DFT results

Measurements on SrIr2B2 (Fddd) find a = 6.027 Å (axes reordered to a<b<c, on the paper's own axes). Within r²SCAN, SrIr2B2 (Fddd) (+1.5% biaxial strain in the (001) plane) is found to have a unit-cell edge length a of 6.158 Å, a cell length b of 9.577 Å, a c of 10.58 Å, a mass per unit volume of 10.51 g/cm³, a mean NN distance of 2.311 Å and a shortest B–neighbor distance in the first coordination shell of 2.112 Å. Within PBEsol, IrNi5 (C2/m) is found to have a mean atomic volume of 11 Å3/atom. Pd7V (I4/mmm) was studied in PBEsol, where its unit-cell edge length a equals 3.869 Å, its c equals 15.25 Å, its mass per unit volume equals 11.58 g/cm³ and its mean NN distance equals 2.678 Å. Within HSE06, Al2Cu4Ni (R-3m) is found to have a N(E) within ~0.2 eV of EF of 0.251 states/eV per atom. Cu4La4O4SSe3 (P4mm) was studied in HSE06, where its conduction-band effective mass equals 0.49 m0. InO3Si (P-31m) (-3% uniaxial strain along [1-100]) was studied in HSE06, where its conduction-band effective mass equals 0.35 m0. FeIrNd2O6 (P4/mmm) was studied in PBEsol, where its N(E) within ~0.2 eV of EF equals 1.871 states/eV per atom, its DOS spin polarization near EF equals 59.10 % and its maximum spin magnetic moment on a single atom equals 3.096 μ_B. Co2IrSi2 (P3m1) was studied in PBEsol, where its N(E) within ~0.2 eV of EF equals 0.865 states/eV per atom, its DOS spin polarization near EF equals -17.55 % and its maximum spin magnetic moment on a single atom equals 1.264 μ_B. Experimentally, FRb (Fm-3m) has a volume of 22.43 Å³/atom (diffraction). Within CHGNet 0.3.0 (machine-learned potential), rock-salt FRb (Fm-3m) is found to have a mean atomic volume of 24 Å3/atom. Within r2SCAN+rVV10, Cl3Si (R-3) (-2.4% biaxial strain in the (0001) plane, other dimensions held) is found to have a conduction-band effective mass of 1.57 m0. Within PBEsol, As2Ca2CsK (P4mm) is found to have a conduction-band effective mass of 0.23 m0. Pb4SSe3 (R-3m) (on the lattice of Ba4SSe3) was studied in HSE06, where its computed electronic band gap equals 1.4 eV. Within PBEsol, Pb3SeTe2 (Cmmm) (at 8 GPa) is found to have a N(E) within ~0.2 eV of EF of 0.528 states/eV per atom. Within LDA, Co2Ru3 (I4/mmm) is found to have a total magnetic moment per atom of 0.4 μB/atom. Co5Rh3 (I-4m2) was studied in PBEsol, where its computed electronic band gap equals 0.0 eV. Measurements on unstrained F4Pt (Fdd2) find a density of 7.08 g/cm³. Within PBEsol, F4Pt (I41md) (+1.5% uniaxial strain along [110]) is found to have a unit-cell edge length a of 6.655 Å, a c of 5.805 Å, a mass per unit volume of 7.007 g/cm³, a mean NN distance of 1.909 Å, a shortest F–neighbor distance in the first coordination shell of 1.869 Å and a longest F–X distance (X = first-shell neighbor) of 2.039 Å.